Simulation summary

Li2ZnTiH8 [P-1] (pressurized to 10 GPa) was studied in GGA-PBEsol, where its density equals 2.921 g/cm³, its mean distance to the nearest neighbour equals 1.744 Å, its shortest distance from Li to its first shell of neighbours equals 1.766 Å, its longest distance from Li to its first shell of neighbours equals 2.048 Å and its change in volume equals -21.71 %.

Mn3SnC [Pm-3m] ((001) biaxial strain, ε = +1%) was studied in GGA-PBE, where its density equals 8.186 g/cm³, its mean distance to the nearest neighbour equals 2.114 Å, its shortest distance from Mn to its first shell of neighbours equals 1.937 Å, its longest distance from Mn to its first shell of neighbours equals 1.967 Å and its strain normal to the (001) plane equals -0.552 %.

Within GGA-PBEsol, FeCoPdRh [Pmmm] is found to have a density of 10.56 g/cm³, a mean distance to the nearest neighbour of 2.604 Å, a lattice constant a of 3.612 Å, a lattice constant b of 3.751 Å, a lattice constant c of 3.760 Å and a mean distance from the Rh site to its 12 nearest neighbours of 2.622 Å.

Ge5C3 [P-43m] was studied in GGA-PBE, where its density equals 5.602 g/cm³, its mean distance to the nearest neighbour equals 2.104 Å, its lattice constant a equals 4.909 Å and its mean distance from the Ge site to its 4 nearest neighbours equals 2.162 Å.

Within GGA-PBE, β-MoB is found to have a density of 8.548 g/cm³, a mean distance to the nearest neighbour of 2.084 Å, a lattice constant a of 3.156 Å, a lattice constant b of 8.520 Å, a lattice constant c of 3.085 Å and a mean distance from the Mo site to its 7 nearest neighbours of 2.358 Å. As measured, it has a density of 8.4 g/cm³ (β) and a = 3.142, b = 8.496, c = 3.072 Å (on the paper's own axes).

YAlN2 [R-3m] was studied in GGA-PBE, where its density equals 5.162 g/cm³, its mean distance to the nearest neighbour equals 2.219 Å, its lattice constant a equals 3.222 Å, its lattice constant c equals 15.45 Å and its mean distance from the Al site to its 6 nearest neighbours equals 2.172 Å.

Within r²SCAN, Cd3ZnSe4 [Pm] is found to have a density of 5.469 g/cm³ and a mean distance to the nearest neighbour of 2.557 Å.

SnSiO4 [C2] was studied in GGA-PBE, where its density equals 3.185 g/cm³, its mean distance to the nearest neighbour equals 1.765 Å, its lattice constant a equals 9.131 Å, its lattice constant b equals 5.260 Å, its lattice constant c equals 9.157 Å and its β of the conventional cell equals 91.70 °.

Ta3CN2 [Imm2] (ordered Imm2 structure with 33% unlike-atom pairs) was studied in GGA-PBEsol, where its density equals 14.87 g/cm³, its mean distance to the nearest neighbour equals 2.219 Å, its lattice constant a equals 2.959 Å, its lattice constant b equals 5.723 Å and its lattice constant c equals 15.38 Å.

InAlNSb [Pmm2] was studied in GGA-PBE, where its density equals 5.430 g/cm³, its mean distance to the nearest neighbour equals 2.208 Å, its lattice constant a equals 3.293 Å, its lattice constant b equals 4.326 Å, its lattice constant c equals 5.958 Å and its mean distance from the N site to its 4 nearest neighbours equals 2.116 Å.

Ga2NP [R-3m] was studied in GGA-PBEsol, where its density equals 5.967 g/cm³, its mean distance to the nearest neighbour equals 2.281 Å, its lattice constant a equals 3.219 Å, its lattice constant c equals 17.16 Å and its mean distance from the Ga site to its 6 nearest neighbours equals 2.352 Å.

BiSbS3 [Cm] was studied in PBE+D3(BJ), where its density equals 5.856 g/cm³, its mean distance to the nearest neighbour equals 2.570 Å, its lattice constant a equals 14.24 Å, its lattice constant b equals 3.848 Å, its lattice constant c equals 8.860 Å and its β of the conventional cell equals 94.11 °.

Within GGA-PBE, Ba2RuSnO6 [P4/mmm] is found to have a density of 6.963 g/cm³, a mean distance to the nearest neighbour of 2.217 Å, a lattice constant a of 5.858 Å, a lattice constant c of 4.104 Å and a mean distance from the Ru site to its 6 nearest neighbours of 2.042 Å.

CsCl-type PtMn was studied in GGA-PBEsol (remark: not the ground state), where its density equals 14.25 g/cm³, its mean distance to the nearest neighbour equals 2.665 Å, its lattice constant a equals 3.077 Å and its mean distance from the Pt site to its 8 nearest neighbours equals 2.665 Å.

Within GGA-PBE, PrZn5 [P6/mmm] is found to have a density of 7.169 g/cm³, a mean distance to the nearest neighbour of 2.725 Å, a lattice constant a of 5.415 Å, a lattice constant c of 4.267 Å and a mean distance from the Pr site to its 18 nearest neighbours of 3.340 Å.

Li3PS2Se2 [P21] was studied in GGA-PBE, where its density equals 2.603 g/cm³, its mean distance to the nearest neighbour equals 2.265 Å, its lattice constant a equals 6.388 Å, its lattice constant b equals 8.481 Å, its lattice constant c equals 6.450 Å and its β of the conventional cell equals 90.73 °.

B2 CuPd [Pm-3m] (-1% biaxial strain in the (001) plane) was studied in GGA-PBEsol, where its density equals 10.88 g/cm³, its mean distance to the nearest neighbour equals 2.564 Å, its shortest distance from Pd to its first shell of neighbours equals 2.564 Å, its longest distance from Pd to its first shell of neighbours equals 2.564 Å and its strain normal to the (001) plane equals 1.732 %.

Sr2ZrTiO6 [Fm-3m] was studied in GGA-PBEsol, where its density equals 5.276 g/cm³, its mean distance to the nearest neighbour equals 2.137 Å, its lattice constant a equals 8.024 Å and its mean distance from the Sr site to its 8 nearest neighbours equals 2.838 Å.

Within GGA-PBE, TaNb3Bi4 [Pmm2] is found to have a density of 11.55 g/cm³, a mean distance to the nearest neighbour of 2.888 Å, a lattice constant a of 3.838 Å, a lattice constant b of 3.858 Å, a lattice constant c of 12.57 Å and a mean distance from the Bi site to its 6 nearest neighbours of 2.893 Å.

Within GGA-PBE, GeSnO4 [P21] is found to have a density of 3.595 g/cm³, a mean distance to the nearest neighbour of 1.792 Å, a lattice constant a of 5.417 Å, a lattice constant b of 9.144 Å, a lattice constant c of 5.449 Å and a β of the conventional cell of 119.1 °.

Within GGA-PBE, Ru4GeV [P-6] is found to have a density of 9.999 g/cm³, a mean distance to the nearest neighbour of 2.443 Å, a lattice constant a of 6.253 Å, a lattice constant c of 7.766 Å and a mean distance from the V site to its 9 nearest neighbours of 2.501 Å.

Si3Sn [Fm-3m] was studied in GGA-PBEsol, where its density equals 4.803 g/cm³, its mean distance to the nearest neighbour equals 2.835 Å, its lattice constant a equals 6.547 Å and its mean distance from the Si site to its 8 nearest neighbours equals 2.835 Å.

Within GGA-PBE, BAlN2 [P-4m2] is found to have a density of 3.336 g/cm³, a mean distance to the nearest neighbour of 1.702 Å, a lattice constant a of 2.812 Å, a lattice constant c of 4.142 Å and a mean distance from the B site to its 4 nearest neighbours of 1.653 Å.

Within GGA-PBE, Ba2Rh2N3F3 [Fmm2] is found to have a density of 5.027 g/cm³, a mean distance to the nearest neighbour of 2.250 Å, a lattice constant a of 7.875 Å, a lattice constant b of 13.37 Å, a lattice constant c of 7.272 Å and a mean distance from the Rh site to its 3 nearest neighbours of 1.827 Å.

Within GGA-PBEsol, VS [Cmcm] is found to have a density of 5.403 g/cm³, a mean distance to the nearest neighbour of 2.352 Å, a lattice constant a of 3.121 Å, a lattice constant b of 5.399 Å, a lattice constant c of 6.055 Å and a mean distance from the S site to its 6 nearest neighbours of 2.353 Å. Experiment gives VS (phase not stated) a density of 4.89 g/cm³.

Within r²SCAN, Cs2AuBiI6 [P4/mmm] is found to have a density of 5.274 g/cm³, a mean distance to the nearest neighbour of 3.224 Å, a lattice constant a of 6.015 Å, a lattice constant c of 12.47 Å and a mean distance from the Bi site to its 6 nearest neighbours of 3.032 Å.

ScGe2SbS5 [P3m1] was studied in rVV10, where its density equals 3.925 g/cm³, its mean distance to the nearest neighbour equals 2.657 Å, its lattice constant a equals 3.863 Å, its lattice constant c equals 15.46 Å and its mean distance from the S site to its first shell of neighbours equals 2.709 Å.

La2CuTiS6 [Fm-3m] was studied in GGA-PBEsol, where its density equals 4.900 g/cm³, its mean distance to the nearest neighbour equals 2.487 Å, its lattice constant a equals 9.238 Å and its mean distance from the S site to its 2 nearest neighbours equals 2.309 Å.

MnCoPtNi [Pmmm] was studied in GGA-PBEsol, where its density equals 12.82 g/cm³, its mean distance to the nearest neighbour equals 2.548 Å, its lattice constant a equals 3.594 Å, its lattice constant b equals 3.614 Å, its lattice constant c equals 3.666 Å and its mean distance from the Mn site to its 12 nearest neighbours equals 2.563 Å.

Within rev-vdW-DF2, Cu2PbSnS5 [P3m1] is found to have a density of 5.812 g/cm³, a mean distance to the nearest neighbour of 2.532 Å, a lattice constant a of 3.709 Å, a lattice constant c of 14.71 Å and a mean distance from the S site to its first shell of neighbours of 2.537 Å.

InSb [Immm] was studied in r²SCAN, where its density equals 7.144 g/cm³, its mean distance to the nearest neighbour equals 3.043 Å, its lattice constant a equals 3.236 Å, its lattice constant b equals 5.585 Å, its lattice constant c equals 6.086 Å and its shortest distance from In to another atom equals 3.043 Å. Measurements on it find a = 3.18 Å (synchrotron X-ray diffraction, on the paper's own axes). Measurements on InSb (cubic, F-43m) find a density of 5.78 g/cm³.

Within r²SCAN, Cd2Mg2S3Te [Pmmm] is found to have a density of 4.838 g/cm³, a mean distance to the nearest neighbour of 2.704 Å, a lattice constant a of 3.907 Å, a lattice constant b of 5.569 Å, a lattice constant c of 7.843 Å and a mean distance from the Mg site to its 6 nearest neighbours of 2.774 Å.